Computed values

zinc-blende GaN [F-43m]
functional: PBE+rVV10L
Poisson's ratio (Hill average): 0.255
Vickers hardness (empirical estimate): 15.52 GPa
longitudinal speed of sound in a polycrystal: 7.242 km/s
transverse speed of sound in a polycrystal: 4.151 km/s
elastic Debye temperature: 605.5 K
experimental value: Knoop hardness 1830 kgf/mm² (zincblende); GaN (P63mc): Poisson's ratio 0.183 (298 K), longitudinal speed of sound 7.8 km/s (from the single-crystal elastic constants), transverse speed of sound 4.444 km/s (single crystal, average of measured single-crystal elastic constants), Debye temperature 600 K (298 K)

cubic CdS [F-43m]
functional: LAK
Poisson's ratio (Hill average): 0.387
longitudinal speed of sound in a polycrystal: 4.129 km/s
transverse speed of sound in a polycrystal: 1.772 km/s
elastic Debye temperature: 199.8 K
experimental value: CdS (P63mc): Poisson's ratio 0.364 (isotropic average of measured elastic constants), longitudinal speed of sound 4.5 km/s (300 K), transverse speed of sound 1.8 km/s (300 K); CdS (wurtzite, P63mc): Debye temperature 219 K (0 K)

FeSi-type RuSi
functional: DFT (PBEsol)
Poisson's ratio (Hill average): 0.293
longitudinal speed of sound in a polycrystal: 6.735 km/s
transverse speed of sound in a polycrystal: 3.647 km/s
elastic Debye temperature: 516.7 K

K2AgAlCl6 [Fm-3m]
functional: DFT (PBE)
Poisson's ratio (Hill average): 0.355
longitudinal speed of sound in a polycrystal: 3.878 km/s
transverse speed of sound in a polycrystal: 1.841 km/s
elastic Debye temperature: 207.9 K